Simulation summary

Ag2VO2(AsO4) (space group P-1)
functional: r2SCAN
V/N: 13.1 Å^3/atom

Cu2B2S3 (space group C2/m)
functional: r2SCAN
V/N: 15.2 Å^3/atom

LiAlSi2O6 (space group Aea2)
functional: r2SCAN
theoretical density: 2.47 g/cc
cohesive energy: 6.17 eV atom⁻¹
measured: LiAlSi2O6 (alpha spodumene, C2/c): density 3.1 g/cm³

KI (space group P63/mmc)
functional: r2SCAN+rVV10
V/N: 53.8 Å^3/atom
measured: KI (Fm-3m): volume 44.09 Å³/atom (diffraction)

KCu2TaS4 (space group Ama2)
functional: PBE
heat of formation: -0.88 eV atom⁻¹

Ba4CoNbO8 (space group Cmmm)
functional: r2SCAN+U
maximum local magnetic moment: 2.96 μB
magnetization: 0.00 T
energy of the lowest non-ferromagnetic order relative to the ferromagnetic state: -16 meV per magnetic atom

Zr2V3N3 (space group C2)
functional: PBE
V/N: 11.9 Å^3/atom

RbFeBeAs2 (space group P4_2/mmc)
functional: r2SCAN+rVV10
net spin moment: 0.00 Bohr magnetons per atom

RbTlAu2S4 (space group P4/mnc)
functional: HSE06
net spin moment: 0.00 Bohr magnetons per atom

HgGeF6 (space group R-3)
functional: r2SCAN+rVV10
calculated minimum direct band gap: 3.50 eV

Sc2Zr3Si3C (space group P63/mcm)
functional: r2SCAN
net spin moment: 0.00 Bohr magnetons per atom

USc2Zr2Pt5 (space group Cmcm)
functional: r2SCAN
V/N: 19.5 Å^3/atom